Within rev-vdW-DF2, C26H16O2 [P21/c] (+1% biaxial strain in the (010) plane) is found to have a theoretical minimum direct band gap of 1.851 eV.
Within GW (G0W0 from r²SCAN), tetragonal strontium palladium hydride Sr2PdH4 [I4/mmm] is found to have a theoretical minimum direct band gap of 1.695 eV.
monoclinic Au2Ba4AsP [P2/m] was studied in HSE06 hybrid DFT, where its theoretical minimum direct band gap equals 0.858 eV.
Ga6As5Sb [Pm] was studied in HSE06 hybrid DFT, where its theoretical minimum direct band gap equals 0.818 eV and its median energy of optical transitions equals 4.518 eV.
Within DD-RSH-CAM, Sb4TeSe3Cl4 [P3m1] (-1.6% biaxial strain in the (0001) plane) is found to have a theoretical minimum direct band gap of 1.872 eV.
Within HSE06 hybrid DFT, orthorhombic Si4Ge3Sn [Amm2] (P = 2 GPa) is found to have a theoretical minimum direct band gap of 0.727 eV.
Within revTPSS, orthorhombic Be2HgMgCd4Te8 [Imm2] (under +3.6% shear between [001] and [010]) is found to have a theoretical minimum direct band gap of 1.039 eV.
Within revPBE0, monoclinic beryllium arsenide BeAs2 [C2/c] (P = 12 GPa) is found to have a theoretical minimum direct band gap of 1.761 eV.
trigonal InGeP [P3m1] (biaxially strained by -0.75% in the (0001) plane) was studied in DFT (PBEsol) (remark: doubtful: the gap is so narrow that the bands may be crossed or inverted), where its theoretical minimum direct band gap equals 0.052 eV.
monoclinic Bi3SbSeTe5 [Pm] ((001) biaxial strain, ε∥ = +1%, ε⊥ = 0) was studied in HSEsol, where its theoretical minimum direct band gap equals 0.525 eV.
C16H48Ge4Tl2P2 [P-1] was studied in DD-r²SCANH, where its theoretical minimum direct band gap equals 5.833 eV.
monoclinic C6NH6Br3 [P2_1/m] (biaxially strained by -2% in the (001) plane) was studied in r²SCAN+D3(BJ), where its theoretical minimum direct band gap equals 3.732 eV.
tetragonal Zn2GeSnAs4 [I-42m] was studied in HSE06 hybrid DFT, where its theoretical minimum direct band gap equals 0.424 eV.
Within HSE06 hybrid DFT, monoclinic HgZn2S2Te [Cm] (fixed Cd2HgS2Te cell) is found to have a theoretical minimum direct band gap of 0.993 eV.
In the lab, SnS2 (P-3m1) shows a smallest direct gap of 2.88 eV (optical measurement). Within DFT-LDA, rhombohedral stannic sulfide (SnS2) [R-3m] is found to have a theoretical minimum direct band gap of 1.479 eV.
Within RS-DDH, C11H8BrN3O [P-1] (at 3 GPa) is found to have a theoretical minimum direct band gap of 4.048 eV.
Within evGW@r²SCAN, monoclinic SnTeS4 [P2/m] (under +4.5% shear between [100] and [010]) is found to have a theoretical minimum direct band gap of 1.897 eV.
C16H10CdN4O2 [P-1] was studied in HSE06+D3(BJ), where its theoretical minimum direct band gap equals 3.485 eV and its hole effective mass mh* harmonically averaged over directions equals 2.366 mₑ.
monoclinic lead tin selenide Pb3SnSe4 [C2/m] was studied in HSE06 hybrid DFT, where its theoretical minimum direct band gap equals 0.482 eV.
Within PBE0, trigonal Zn2Pb4Se5Te [P3m1] is found to have a theoretical minimum direct band gap of 2.144 eV.
KAgO2 [C2/m] was studied in CAM-B3LYP, where its theoretical minimum direct band gap equals 6.173 eV.
Within PBEsol+SOC, rhombohedral lanthanum thallium sulfide LaTlS2 [R-3m] is found to have a theoretical minimum direct band gap of 2.300 eV.
In experiments on SiC (cubic, F-43m), the smallest direct gap is 6.0 eV (300 K). 87R-carborundum [R3m] was studied in HSE06 hybrid DFT, where its theoretical minimum direct band gap equals 4.108 eV.
3R-moly disulfide [R3m] (under +3% shear between [1-100] and [0001]) was studied in non-SCC DFTB+LJ (tight binding), where its theoretical minimum direct band gap equals 2.234 eV.
Within HSE06 hybrid DFT, CaSc2O4 [Pnma] (+4.5% uniaxial strain along [010], other dimensions held) is found to have a theoretical minimum direct band gap of 5.198 eV.
Within HSE06 hybrid DFT, trigonal magnesium lead tin sulfide MgPb3Sn2S6 [P3m1] (biaxially strained by -0.5% in the (0001) plane) is found to have a theoretical minimum direct band gap of 0.510 eV.
C14H8Se2 [Pbca] (at 1 GPa) was studied in HSE06+D3, where its theoretical minimum direct band gap equals 3.248 eV and its hole effective mass mh* harmonically averaged over directions equals 1.360 mₑ.
Within DFT (PBEsol), tetragonal intermetallic KSrBi [P4/nmm] is found to have a theoretical minimum direct band gap of 0.677 eV.
In experiments on Ar (solid, Fm-3m), the band gap is 14.3 eV (solid, not at room temperature). Within DFT-LDA, body-centered cubic argon is found to have a theoretical minimum direct band gap of 8.103 eV.
cubic TaYZnSrO6 [F-43m] was studied in HSE06 hybrid DFT, where its theoretical minimum direct band gap equals 4.644 eV and its hole effective mass mh* harmonically averaged over directions equals 0.675 mₑ.
Within HSE06 hybrid DFT, monoclinic barium strontium calcium telluride BaSr2CaTe4 [P2/m] is found to have a theoretical minimum direct band gap of 2.258 eV and a hole effective mass mh* harmonically averaged over directions of 0.345 mₑ.
Within HSE06 hybrid DFT, a sheet of In2Si2P3Br3 (on the lattice of Al2Si2P3Br3) is found to have a theoretical minimum direct band gap of 2.170 eV.